First-principles data

[HSE] BaCrSO (space group P21/m) (remark: doubtful): calculated band gap Eg = 1.82 eV
[PET-MAD-S 1.6 (machine-learned potential)] F6MgTi (space group Fm-3m) (remark: without LO-TO splitting): highest optical phonon frequency at Γ = 655 cm-1
[r²SCAN+rVV10] Al4Co6NbTa (space group I4/mmm): near-Fermi-level density of states (DOS, window half-width ≈ 0.4 eV) = 0.499 states/eV per atom, ΔE_mix vs. P4/mmm NbCo3Al2 and P4/mmm TaCo3Al2 = 0.359 meV/atom
[PET-OMAD-S (machine-learned potential)] chalcopyrite AgAlS2, -2% [001] uniaxial strain: average volume per atom = 20.6 Å^3/atom [expt.: unstrained AgAlS2 (I-42d): volume = 20.80 Å³/atom (diffraction)]
[MACE-MPA-0 (machine-learned potential)] CoSiTa (space group Cmcm): E_f = -0.64 eV/atom
[r²SCAN] fergusonite LaNbO4 (space group C2/c), +1.6% [001] uniaxial strain (remark: without LO-TO splitting): highest optical phonon frequency at Γ = 806 cm-1 [expt.: LaNbO4 (C2/c): highest zone-centre phonon = 803 cm⁻¹ (at room temperature, by Raman spectroscopy, on a polycrystal)]
[GGA-PBEsol] GaIrSr2 (space group R3m): average volume per atom = 31.8 Å^3/atom
[HSE] Zr2ZnC (space group R-3m): near-Fermi-level density of states (DOS, window half-width ≈ 0.2 eV) = 0.284 states/eV per atom, average Fermi velocity = 5.773 10⁵ m/s
[GAM] AuNi2Sn (space group Fm-3m) (remark: without LO-TO splitting): highest optical phonon frequency at Γ = 219 cm-1
[HSE12s] Al3CuSn2Y3 (space group P-62m): average volume per atom = 21.9 Å^3/atom
[GGA-PBEsol] Ag2Ni3Sn2 (space group R-3m): E_f = -0.09 eV/atom
[PET-OMAD-S+D3(BJ) (machine-learned potential)] KORb (space group P42/mmc): average volume per atom = 21.9 Å^3/atom
[HSE12s] Pt6TaV (space group Cmmm), ε_biax = +0.8% in the (001) plane: average volume per atom = 15.3 Å^3/atom
[r²SCAN] CuPt4 (space group I4/mmm): a-axis length = 2.755 Å, cell length c = 19.18 Å, ρ = 19.25 g/cm^3, average nearest-neighbor distance = 2.686 Å
[GGA-PBEsol] MgIn2Se4 (space group I-42m), -0.8% biaxial strain in the (110) plane: calculated band gap Eg = 0.93 eV
[HISS] KGaTe2 (space group I-42d): calculated Eg^dir = 2.565 eV
[DFT-LDA] AlI8InY2 (space group P-1): average volume per atom = 38.2 Å^3/atom
[SevenNet-0 (machine-learned potential)] CdHgS4Zn2 (space group Cm), under an applied pressure of 4 GPa (remark: without LO-TO splitting): highest optical phonon frequency at Γ = 306 cm-1
[r²SCAN] CaSnO3 (space group Cmcm), +2% uniaxial strain along [100]: lowest zone-center optical phonon frequency (negative if imaginary) = 88.06 cm-1, one-third of the trace of the high-frequency dielectric tensor = 3.962, orientationally averaged refractive index in the long-wavelength limit = 1.990
[LAK] CScZr3 (space group Pm-3m): calculated band gap Eg = 0.00 eV
[GGA-PBEsol] Hf2PdCu (space group P4/mmm): calculated band gap Eg = 0.00 eV
[HSE] CoMnNiPt (space group Pmmm), ε_biax = -0.75% in the (001) plane: average volume per atom = 13.6 Å^3/atom
[r²SCAN] Al8La3Y (space group P3m1): 300 K lattice-scattering resistivity in the basal plane = 65.13 μΩ·cm, ρc (phonon-limited, 300 K) = 56.06 μΩ·cm, electron-phonon coupling constant λ = 0.660, electronic mean free path at T = 300 K = 3.411 nm
[r²SCAN] GaLaSe2 (space group P21), ε_biax = +3% in the (001) plane: calculated band gap Eg = 0.94 eV